Cs4ZrTe3Se in P21/m by r2SCAN+rVV10 with independent particles and HSE06's gap, at long wavelengths -> long-wavelength birefringence in the independent-particle approximation 0.062, index of refraction n(λ → ∞) at the independent-particle level 2.15
SiP2OF2 in P1 by r2SCAN+rVV10 with independent particles and HSE06's gap, at long wavelengths -> long-wavelength birefringence in the independent-particle approximation 0.528, index of refraction n(λ → ∞) at the independent-particle level 2.32
K4NbSe4F in P-43m by r2SCAN with independent particles and HSE06's gap, at long wavelengths -> long-wavelength birefringence in the independent-particle approximation 0.000, index of refraction n(λ → ∞) at the independent-particle level 2.01
Na5MgSnSb in R3m by r2SCAN+rVV10 with independent particles and r2SCAN+rVV10's gap, at long wavelengths -> long-wavelength birefringence in the independent-particle approximation 0.257, index of refraction n(λ → ∞) at the independent-particle level 3.68
sulvanite-type Cu3TaS4 in P-43m by r2SCAN+rVV10 with independent particles and HSE06's gap, at long wavelengths -> long-wavelength birefringence in the independent-particle approximation 0.000, index of refraction n(λ → ∞) at the independent-particle level 2.50; vs experiment: Cu3TaS4 (P-43m): refractive index = 2.19 (film, at 852 nm, optical interference fringes)
LiMg2TcN4 in Cmc21 by r2SCAN with independent particles and HSE06's gap, at long wavelengths -> long-wavelength birefringence in the independent-particle approximation 0.027, index of refraction n(λ → ∞) at the independent-particle level 2.41
Ba3In2UO9 in P-3m1 by r2SCAN+rVV10 with independent particles and HSE06's gap, at long wavelengths -> long-wavelength birefringence in the independent-particle approximation 0.020, index of refraction n(λ → ∞) at the independent-particle level 2.02
Na2Te2 in Pbam by r2SCAN+rVV10 with independent particles and HSE06's gap, at long wavelengths -> long-wavelength birefringence in the independent-particle approximation 1.843, index of refraction n(λ → ∞) at the independent-particle level 3.24
TeBr2Cl2 in C2/c by r2SCAN+rVV10 with independent particles and HSE06's gap, at long wavelengths -> long-wavelength birefringence in the independent-particle approximation 0.117, index of refraction n(λ → ∞) at the independent-particle level 2.20
Rb2Na2BaP2 in R-3m by r2SCAN+rVV10 with independent particles and HSE06's gap, at long wavelengths -> long-wavelength birefringence in the independent-particle approximation 0.361, index of refraction n(λ → ∞) at the independent-particle level 2.80
titanite-type CaGe2O5 in C2/c by r2SCAN+rVV10 with independent particles and HSE06's gap, at long wavelengths -> long-wavelength birefringence in the independent-particle approximation 0.040, index of refraction n(λ → ∞) at the independent-particle level 1.83
CaMgSi in Pnma by r2SCAN with independent particles and r2SCAN's gap, at long wavelengths -> long-wavelength birefringence in the independent-particle approximation 0.214, index of refraction n(λ → ∞) at the independent-particle level 4.06
SnI3Cl3 in P-1 by r2SCAN+rVV10 with independent particles and HSE06's gap, at long wavelengths -> long-wavelength birefringence in the independent-particle approximation 0.408, index of refraction n(λ → ∞) at the independent-particle level 2.21
K4ZrTe3Se in Pnma by r2SCAN+rVV10 with independent particles and HSE06's gap, at long wavelengths -> long-wavelength birefringence in the independent-particle approximation 0.047, index of refraction n(λ → ∞) at the independent-particle level 2.10
monoclinic Cu2SiS3 in Cc by r2SCAN+rVV10 with independent particles and HSE06's gap, at long wavelengths -> long-wavelength birefringence in the independent-particle approximation 0.034, index of refraction n(λ → ∞) at the independent-particle level 2.69
Li2ZnGeS4 in Pmn21 by r2SCAN with independent particles and HSE06's gap, at long wavelengths -> long-wavelength birefringence in the independent-particle approximation 0.026, index of refraction n(λ → ∞) at the independent-particle level 2.16
CaMgGe in P4/nmm by r2SCAN with independent particles and G0W0's gap, at long wavelengths -> long-wavelength birefringence in the independent-particle approximation 0.071, index of refraction n(λ → ∞) at the independent-particle level 3.75
hexagonal InGaO3 in P63/mmc by r2SCAN with independent particles and HSE06's gap, at long wavelengths -> long-wavelength birefringence in the independent-particle approximation 0.022, index of refraction n(λ → ∞) at the independent-particle level 1.94
Zn2InSi2As5 in C2221 by r2SCAN+rVV10 with independent particles and HSE06's gap, at long wavelengths -> long-wavelength birefringence in the independent-particle approximation 0.025, index of refraction n(λ → ∞) at the independent-particle level 3.25
Rb6(TeO3)TeF2 in R3m by r2SCAN with independent particles and HSE06's gap, at long wavelengths -> long-wavelength birefringence in the independent-particle approximation 0.066, index of refraction n(λ → ∞) at the independent-particle level 1.79
Cs2SnCl4 in I4/mmm by r2SCAN+rVV10 with independent particles and HSE06's gap, at long wavelengths -> long-wavelength birefringence in the independent-particle approximation 0.199, index of refraction n(λ → ∞) at the independent-particle level 1.95
K2SiP2 in Ibam by r2SCAN+rVV10 with independent particles and HSE06's gap, at long wavelengths -> long-wavelength birefringence in the independent-particle approximation 0.313, index of refraction n(λ → ∞) at the independent-particle level 2.33
Mg2ZnBN3 in P63/mmc by r2SCAN+rVV10 with independent particles and HSE06's gap, at long wavelengths -> long-wavelength birefringence in the independent-particle approximation 0.061, index of refraction n(λ → ∞) at the independent-particle level 2.03
Rb2TeI2Cl4 in I4/mmm by r2SCAN+rVV10 with independent particles and HSE06's gap, at long wavelengths -> long-wavelength birefringence in the independent-particle approximation 0.409, index of refraction n(λ → ∞) at the independent-particle level 2.19